Q: What does DFT-PBE give for the (11-20) facet of CaFI in P63/mmc, hexagonal (8.3 Å slab)?
A: The mean distance to the nearest neighbour is 2.469 Å, the distance between the film's outermost nuclei is 6.178 Å and the shortest distance between two atoms is 2.142 Å.

Q: What does EAM (force field) give for L12 FeNi3 in Pm-3m?
A: The volume is 10.4 Å³/atom.
When it is measured, the volume is 11.14 Å³/atom (diffraction).